Calculations on a 2D slab of lead bromide (PbBr2) (R-3m) (2 layers) with rev-vdW-DF2 yield a calculated electronic band gap of 2.63 eV. As measured, bulk PbBr2 (Pnma) has a band gap of 4.1 eV (8 K, two-photon excitation spectroscopy).
With LDA, we obtain for the (001) delta′-dititanium nitride surface (I4_1/amd) (4.4 Å film) a calculated electronic band gap of 0.00 eV.
With GGA-PBEsol, we obtain for the (010) CdZnSe2 surface (Cm) (10.3 Å film) a calculated electronic band gap of 1.56 eV. When bulk CdZnSe2 (alloy, F-43m) is measured, the band gap is 2.1 eV (experimental value quoted from Adachi's 2009 compilation).
Calculations on BaSrTi2O6 (Fm-3m) with LAK yield a calculated electronic band gap of 2.31 eV. Experiment gives Ba0.5Sr0.5TiO3 (alloy, Pm-3m) an optical gap of 3.96 eV (film).
With HSE06@PBE, we obtain for a 2D slab of matlockite-type bismuth oxyiodide (3 layers) a calculated electronic band gap of 2.31 eV. In experiments on bulk BiOI (P4/nmm), the band gap is 1.8 eV.
With RPBE, we obtain for Ti2SnSiO8 (I-4m2) a calculated electronic band gap of 2.28 eV.
With GGA-PBE, we obtain for a (110) film of BaMg2N2 (about 11 Å thick (on the ordered crystal's own axes)) a calculated electronic band gap of 0.00 eV.
Calculations on the (11-20) Cd5S4Se surface (R3m) (6.3 Å film) with HSE06@PBE yield a calculated electronic band gap of 2.51 eV.